{"compound": "Zr2InN MAX phase", "method": "r2SCAN", "average linear thermal expansion coefficient at 100 K [10⁻⁶/K]": 4.8, "average linear thermal expansion coefficient at 200 K [10⁻⁶/K]": 7.2, "average linear thermal expansion coefficient at 300 K [10⁻⁶/K]": 8.2, "average linear thermal expansion coefficient at 400 K [10⁻⁶/K]": 8.7, "average linear thermal expansion coefficient at 500 K [10⁻⁶/K]": 8.9, "average linear thermal expansion coefficient at 700 K [10⁻⁶/K]": 9.2}
{"compound": "Ag2CuAsSe4", "space_group": "I-4", "method": "r2SCAN with spin–orbit coupling", "remark": "The undoped crystal's own electrons and holes change the coefficient by 10 μV/K or more up to 10¹⁹ per cm³ at 300 K, up to 10²⁰ at 600 K and up to 10²⁰ at 900 K, and the second set's often at heavier doping and lower temperature too. Those values, of which some even have their sign reversed, hang on the gap, and on giving electrons and holes the same relaxation time. r2SCAN can close a real gap. HSE06 gives these bands a gap of 0.41 eV", "relaxation-time-normalized electrical conductivity of the undoped crystal parallel to the a axis at 300 K [×10¹⁸ per Ω m s]": 0.64, "relaxation-time-normalized electrical conductivity of the undoped crystal parallel to the a axis at 600 K [×10¹⁸ per Ω m s]": 2.7, "relaxation-time-normalized electrical conductivity of the undoped crystal parallel to the a axis at 900 K [×10¹⁸ per Ω m s]": 6.4, "ratio of c-axis electrical conductivity to relaxation time at 300 K without doping [×10¹⁸ per Ω m s]": 0.94, "ratio of c-axis electrical conductivity to relaxation time at 600 K without doping [×10¹⁸ per Ω m s]": 2.7, "ratio of c-axis electrical conductivity to relaxation time at 900 K without doping [×10¹⁸ per Ω m s]": 5.4}
{"compound": "Mg4ZnSe5", "space_group": "R3m", "method": "r2SCAN", "remark": "signs depend on the cell's orientation", "SHG coefficient d22 [pm/V]": 6.28, "SHG coefficient d33 [pm/V]": -5.46, "SHG coefficient d31 [pm/V]": 3.42}
{"compound": "Mg3Si4O10(OH)2", "space_group": "P-1", "method": "r2SCAN+rVV10", "atomic volume [Å³ per atom]": 11, "experimental value": "volume = 10.80 Å³/atom (diffraction)"}
{"compound": "calcium ferrite-type MgAl2O4", "space_group": "Pnma, No. 62", "method": "r2SCAN", "orientation-averaged linear expansion coefficient α(300 K) [10⁻⁶/K]": 8.8, "mean coefficient of linear thermal expansion from 300 to 1000 K [10⁻⁶/K]": 10.9, "coefficient of thermal expansion at 300 K in the full quasiharmonic approximation [10⁻⁶/K]": 9.2, "average Gruneisen parameter at 300 K": 1.68, "thermal pressure coefficient at 300 K [MPa/K]": 5.5, "ZPE-induced relative change in equilibrium volume [% of volume]": 1.03, "experimental value": "MgAl2O4 (cubic, Fd-3m): linear thermal expansion coefficient = 7.6 10⁻⁶/K (298 K); MgAl2O4 (fcc, Fd-3m): Grüneisen parameter = 1.41 (high-temperature limit, thermal expansion data)"}
{"compound": "orthorhombic ReP3", "space_group": "Pnma, No. 62", "method": "r2SCAN with spin–orbit coupling", "remark": "The undoped crystal's own electrons and holes change the coefficient by 10 μV/K or more up to 10¹⁸ per cm³ at 300 K, up to 10²⁰ at 600 K and up to 10²⁰ at 900 K, and the second set's often at heavier doping and lower temperature too. Those values, of which some even have their sign reversed, hang on the gap, and on giving electrons and holes the same relaxation time. r2SCAN usually makes a gap too narrow. HSE06 gives these bands a gap of 0.39 eV", "intrinsic electron or hole concentration at 300 K [per cm³]": 1.1e+18, "intrinsic electron or hole concentration at 600 K [per cm³]": 1.9e+19, "intrinsic electron or hole concentration at 900 K [per cm³]": 7.6e+19}
{"compound": "monoclinic Be2Sn2As3P", "space_group": "C2, No. 5", "system": "holes in the valence band", "method": "r2SCAN with spin–orbit coupling", "remark": "The undoped crystal's own electrons and holes change the coefficient by 10 μV/K or more up to 10¹⁸ per cm³ at 900 K, and the second set's often at heavier doping and lower temperature too. Those values hang on the gap, and on giving electrons and holes the same relaxation time. r2SCAN usually makes a gap too narrow. HSE06 gives these bands a gap of 1.26 eV", "thermoelectric power (TEP) at 300 K with doping of 1e+18 per cubic centimetre [uV/K]": 374, "thermoelectric power (TEP) at 300 K with doping of 1e+19 per cubic centimetre [uV/K]": 206, "thermoelectric power (TEP) at 300 K with doping of 1e+20 per cubic centimetre [uV/K]": 99, "thermoelectric power (TEP) at 300 K with doping of 1e+21 per cubic centimetre [uV/K]": 36}
{"compound": "VRuAs", "space_group": "F-43m", "method": "HSE06 with spin–orbit coupling", "undoped electrical conductivity over relaxation time at 600 K [×10¹⁸ per Ω m s]": 0.00070, "undoped electrical conductivity over relaxation time at 900 K [×10¹⁸ per Ω m s]": 0.044}